First-principles data

Compound; Symmetry; Theory; Result; measured
ordered Ba0.5Ca0.5Te2; #97; HSE; calculated min. direct gap 1.93 eV; -
CuPtSbS2; Cmc21; HSE; "calculated min. direct gap 1.03 eV; calculated E_g (with SOC) 0.40 eV"; -
Ba4Mn3O12Ti; #166; HSE; calculated min. direct gap 3.64 eV; -
pyrochlore In2O7Pt2; -; HSE; calculated min. direct gap 3.82 eV; -
CO7SiY2; #2; r²SCAN; calculated min. direct gap 5.63 eV; -
R-Nb2O5; #12; HSE; "calculated min. direct gap 4.54 eV; calculated E_g (with SOC) 3.86 eV; density 4.53 g/cm3; E_hull (compound itself excluded from the hull) -74 meV per atom"; "Nb2O5 (orthorhombic T-phase, Pbam): band gap = 3.42 eV (powder, UV-vis spectroscopy); Nb2O5 (phase not stated): band gap = 3.4 eV (approximate), density = 4.55 g/cm³"
B6P; #166; HSE; calculated min. direct gap 3.47 eV; -
CdGaPS; #160; HSE; "calculated min. direct gap 2.14 eV; calculated E_g (with SOC) 2.11 eV"; -
Cu2S3SeSiZn; #7; HSE; "calculated min. direct gap 2.75 eV; density 4.30 g/cm3; E_hull (compound itself excluded from the hull) 11 meV per atom"; -
Ag2BeO4Si; #82; HSE; "calculated min. direct gap 3.08 eV; calculated E_g (with SOC) 2.61 eV"; -
In4O9Sb2; #55; HSE; calculated min. direct gap 3.45 eV; -
Ca4In6O13; #45; HSE; "calculated min. direct gap 2.10 eV; density 5.45 g/cm3; E_hull (compound itself excluded from the hull) 99 meV per atom"; -
CdAl2Se4; Fd-3m; HSE; "calculated min. direct gap 2.52 eV; calculated E_g (with SOC) 2.38 eV"; CdAl2Se4 (I-4): optical gap = 2.95 eV (assuming a direct transition, at room temperature, by optical transmittance and reflectance, on a single crystal), band gap = 3.08 eV (13 K, optical energy gap)
ordered Ga0.5Al0.5N; #33; HSE; calculated min. direct gap 4.40 eV; -
CsNaTe; P4/nmm; HSEsol; "calculated min. direct gap 2.93 eV; calculated E_g (with SOC) 2.55 eV; density 4.02 g/cm3; E_hull (compound itself excluded from the hull) -47 meV per atom"; -
Na3ReN3; P21/c; HSE; calculated min. direct gap 2.93 eV; -
MgMo2O4; Fd-3m; HSE; "calculated min. direct gap 2.62 eV; density 5.71 g/cm3; E_hull (compound itself excluded from the hull) 121 meV per atom"; -
CsCuMgS2; #67; HSE; "calculated min. direct gap 3.42 eV; density 3.56 g/cm3; E_hull (compound itself excluded from the hull) 3 meV per atom"; -
Na2O2Zn; #14; HSE; calculated min. direct gap 3.12 eV; -
BaS3SrZn; #62; HSE; "calculated min. direct gap 3.06 eV; density 4.22 g/cm3; E_hull (compound itself excluded from the hull) 23 meV per atom"; -
AsIrTe; #198; HSE; "calculated min. direct gap 2.00 eV; calculated E_g (with SOC) 1.40 eV"; -
BiF8KSr2; #139; HSE; "calculated min. direct gap 7.14 eV; calculated E_g (with SOC) 5.84 eV"; -
BaCa2I6; #162; HSE; "calculated min. direct gap 4.94 eV; calculated E_g (with SOC) 4.56 eV"; -
CsCu3O2; #164; HSE; "calculated min. direct gap 2.93 eV; calculated E_g (with SOC) 2.75 eV"; -